First-principles data

| Crystal | Symmetry | Case | Method | Remark | Result | observed |
|---|---|---|---|---|---|---|
| BaIr2Ga5 | Immm | +1.5% shear strain between [001] and [100] | HSE06 | - | DOS near EF (about ±0.2 eV) 0.356 states/eV per atom | - |
| Br3F | Cmc21 | at 4 GPa | sX-LDA | - | theoretical smallest direct gap 2.497 eV | - |
| Sc2CuAgO4 | P-6m2 | - | HSE06 | - | theoretical smallest direct gap 3.638 eV; G_VRH 44.73 GPa; modulus of elasticity (Hill average) 121.2 GPa; elastic tensor component C11 220.7 GPa; elastic tensor component C12 68.28 GPa; elastic tensor component C13 87.09 GPa | - |
| Mg4Zn3O7 | R-3m, no. 166 | R-3m order with 43% unlike pairs | r²SCAN | - | formation energy from the elements -2.41 eV atom⁻¹ | - |
| Ta2Nb2SiP7 | P1 | - | PET-OMat-S (machine-learned potential) | - | compression modulus 134 GPa | - |
| Ca4PS2Cl | I4/mmm, no. 139 | - | TPSSh | - | theoretical smallest direct gap 2.221 eV | - |
| BaNiGa2 | Cmcm, no. 63 | - | LDA | - | theoretical electronic band gap 0.00 eV | - |
| Pb2TiSnO6 | Pmm2, no. 25 | - | r²SCAN | - | theoretical electronic band gap 2.71 eV | - |
| Ba2CdF6 | I4/mmm, no. 139 | - | GGA-PBEsol | - | volume 16.3 Å³/atom | - |
| Mn2SeTe | Pmmn | - | r²SCAN | not the ground state | a 3.992 Å; unit cell dimension b 5.707 Å; c-axis lattice parameter 8.038 Å; calculated density 5.738 g/cm³; nearest-neighbor distance averaged over all atoms 2.760 Å; minimum first-shell distance around Mn 2.715 Å | - |
| Sr2GeO2Se2 | C2/m, no. 12 | - | r²SCAN | - | volume 20.1 Å³/atom | - |
| SnS2 | R-3m, no. 166 | -2.4% uniaxial strain along [1-100] | r²SCAN+D3(BJ) | - | volume 22.9 Å³/atom | - |
| Sr4PSbICl | P1, no. 1 | - | GGA-PBEsol | - | volume 34.6 Å³/atom | - |
| Ba2IrPtIn4 | Amm2, no. 38 | +2% uniaxial strain along [010], other dimensions held | optPBE-vdW | doubtful | DOS near EF (about ±0.2 eV) 0.423 states/eV per atom | - |
| Ba3GaO | Pm-3m, no. 221 | - | MACE-MPA-0 (machine-learned potential) | - | frequency of the lowest Γ-point optical mode (negative values denote imaginary frequencies) 23.38 cm-1 | - |
| MnNi5Ag6 | Immm, no. 71 | - | SevenNet-0 (machine-learned potential) | - | compression modulus 124 GPa | - |
| CoCuAl2 | I4/mmm | - | HSE06 | - | theoretical electronic band gap 0.00 eV | - |
| NiSi | Pmmn, no. 59 | - | r²SCAN | - | a 2.936 Å; unit cell dimension b 3.298 Å; c-axis lattice parameter 4.669 Å; calculated density 6.374 g/cm³; nearest-neighbor distance averaged over all atoms 2.334 Å | a = 3.027 Å (powder XRD, on the paper's own axes); NiSi (orthorhombic, Pnma): density 5.97 g/cm³ (calculated from X-ray lattice constants) |
| TaWIrCo5 | Amm2, no. 38 | - | r²SCAN | - | DOS near EF (about ±0.2 eV) 0.814 states/eV per atom; G_VRH 151.4 GPa; modulus of elasticity (Hill average) 389.2 GPa; ν_VRH 0.285; speed of sound (longitudinal, polycrystalline) 5.862 km/s; polycrystalline shear wave velocity 3.213 km/s | - |
| CuBSeS | P-4, no. 81 | - | WC | - | electron effective mass m* 0.48 mₑ | - |
| KInBr3 | R3 | on the lattice of KInCl3 | LDA | - | theoretical electronic band gap 0.46 eV | - |
| SmSF | P4/nmm, no. 129 | - | GGA-PBEsol | - | theoretical electronic band gap 0.00 eV | band gap 2.53 eV (optical absorption edge) |
| CoPd7Pt | Imm2 | spins alternating (001) planes | r²SCAN | - | theoretical electronic band gap 0.00 eV | - |
| Cu2Ni3Sn2 | Cm, no. 8 | +3% shear strain between [100] and [010] | GGA-PBEsol | - | DOS near EF (about ±0.2 eV) 0.635 states/eV per atom; total energy per atom referenced to zero strain 1.007 meV per atom; shearing stress 0.734 GPa | - |